Measurements on Ge3N4 (Fd-3m) find a refractive index of 2.4 (Brillouin scattering combined with laser ultrasonics). When Ge3N4 [I-43d] is calculated with HSE06, the ε<sub>∞</sub> is 5.02, the RI is 2.24, the birefringence δ is 0.000, the below-gap reflectance is 0.147 and the optical polarizability is 10.8 Å³ per formula unit.
We ran r2SCAN on Ho<sub>6</sub>WO<sub>12</sub> [R-3] and found that its one-dimensional rms displacement of Ho atoms at 298 K is 0.065 Å, its one-dimensional rms displacement of W atoms at 298 K is 0.055 Å and its one-dimensional rms displacement of O atoms at 298 K is 0.078 Å.